Calculated properties

Compound, Space group, Functional, Remark, Result, experiment
CrTa2O6, P21/c, HSE06, -, computed minimum direct band gap 1.59 eV; computed Eg^SOC 1.36 eV, -
tetragonal silver(I) phosphate, No. 121, HSE06, -, computed minimum direct band gap 2.36 eV; computed Eg^SOC 1.64 eV, -
gallium monoarsenide, -, GW (G0W0 from r2SCAN), -, computed minimum direct band gap 1.45 eV; Z(VBM) 0.78; renormalisation factor Z at the conduction-band minimum 0.79; computed Eg^SOC 1.35 eV; computed spin-orbit-corrected direct band-gap energy 1.35 eV, "band gap 1.43 eV (sphalerite, at Γ), band gap 1.42 eV (300 K, bulk)"
double perovskite Sr2SmSbO6, -, HSE06, 4f levels left out, computed minimum direct band gap 5.75 eV; computed Eg^SOC 5.61 eV; computed spin-orbit-corrected direct band-gap energy 5.75 eV, -
orthorhombic Cs2CuMnS4, No. 70, HSE06, -, computed minimum direct band gap 1.01 eV, -
AgGaCr4Se8, F-43m, HSE06, -, computed minimum direct band gap 0.56 eV, -
3R-indium zinc sulfide, -, HSE06, -, computed minimum direct band gap 1.10 eV; computed Eg^SOC 1.09 eV, "band gap 2.86 eV (single crystal, optical absorption at room temperature), optical gap 2.99 eV (from a fit that assumes a direct allowed transition, at 91 K, by optical absorption, on a single crystal)"
3R-niobium(IV) sulfide, -, r2SCAN+rVV10, -, computed minimum direct band gap 0.29 eV, -
monoclinic Na3CeY2Se6, No. 12, HSE06, -, computed minimum direct band gap 3.00 eV, -
KYP2Se6, P212121, HSE06, -, computed minimum direct band gap 2.85 eV; computed Eg^SOC 2.77 eV, -
triclinic C8H7NdO9, No. 2, HSE06, 4f levels left out, computed minimum direct band gap 6.07 eV, -
C4H4O4Pb, P21/c, HSE06, -, computed minimum direct band gap 4.73 eV; computed Eg^SOC 4.39 eV; computed spin-orbit-corrected direct band-gap energy 4.40 eV, -
cubic Rb6MgF8, No. 225, HSE06, -, computed minimum direct band gap 6.86 eV; computed Eg^SOC 6.79 eV, -
SrZnBiH, P3m1, HSE06, -, computed minimum direct band gap 1.11 eV; computed Eg^SOC 0.50 eV; computed spin-orbit-corrected direct band-gap energy 0.50 eV, -
rhombohedral zinc orthosilicate, No. 148, GW (G0W0 from r2SCAN), -, computed minimum direct band gap 5.94 eV; Z(VBM) 0.79; renormalisation factor Z at the conduction-band minimum 0.86; computed Eg^SOC 5.94 eV; computed spin-orbit-corrected direct band-gap energy 5.94 eV, band gap 5.4 eV (willemite)
trigonal ordered Rb0.5K0.5ZnAs0.5P0.5, No. 156, r2SCAN+rVV10, -, computed minimum direct band gap 0.91 eV, -
CsRb3Cr2O8, P-3m1, HSE06, -, computed minimum direct band gap 4.63 eV; computed Eg^SOC 4.51 eV, -
tetragonal Fr3KTe2, No. 115, HSE06, -, computed minimum direct band gap 2.23 eV; computed Eg^SOC 2.05 eV; computed spin-orbit-corrected direct band-gap energy 2.11 eV, -
FeSn2Te2F2, P-4m2, HSE06, -, computed minimum direct band gap 1.41 eV, -
triclinic C4H6Cl4N2Te, No. 2, HSE06, -, computed minimum direct band gap 4.26 eV; computed Eg^SOC 4.07 eV; computed spin-orbit-corrected direct band-gap energy 4.10 eV, -
tetragonal Eu2H2ICl, No. 99, r2SCAN, -, computed minimum direct band gap 0.79 eV; computed Eg^SOC 0.50 eV, -
orthorhombic Cs3PdO2, No. 58, HSE06, -, computed minimum direct band gap 1.80 eV, -
monoclinic AgCd3Cl8, No. 12, HSE06, -, computed minimum direct band gap 1.09 eV, -
monoclinic La5As2O10Br, No. 12, HSE06, -, computed minimum direct band gap 4.44 eV; computed Eg^SOC 4.42 eV, -
rhombohedral Na3LiPu3S8, No. 166, r2SCAN, -, computed minimum direct band gap 0.63 eV; computed Eg^SOC 0.63 eV, -
monoclinic Li2Ni3RhO8, No. 12, HSE06, -, computed minimum direct band gap 1.20 eV, -
Cs3Sm2TbSe6, C2/m, HSE06, 4f levels left out, computed minimum direct band gap 2.97 eV, -
Am2VO4, I4/mmm, HSE06, -, computed minimum direct band gap 0.69 eV, -
monoclinic Rb2NaInI4, No. 10, r2SCAN+rVV10, -, computed minimum direct band gap 3.12 eV; computed Eg^SOC 2.89 eV, -
monoclinic RbLuGeS3, No. 11, HSE06, -, computed minimum direct band gap 1.85 eV; computed Eg^SOC 1.75 eV, -
monoclinic Li3AgPu2Se6, No. 12, HSE06, -, computed minimum direct band gap 0.98 eV, -
monoclinic In3SiF7, No. 8, HSE06, -, computed minimum direct band gap 3.20 eV; computed Eg^SOC 2.56 eV, -